First-principles data

Formula, Symmetry, Case, measured, Method, Remark, Result
rhombohedral SiGe, R-3m, biaxially strained by +3% in the (11-20) plane, "Si0.5Ge0.5 (diamond-type random alloy, Fd-3m): highest zone-centre phonon = 490 cm⁻¹ (film, 300 K, Raman scattering)", r²SCAN, without LO-TO splitting, ω_max(Γ) 476 1/cm
tetragonal indium gallium phosphide (In3GaP4), P-4m2, -, -, PET-OMAD-S (machine-learned potential), -, wavenumber of the lowest-lying optical phonon at the Brillouin zone centre (negative if imaginary) 59.72 1/cm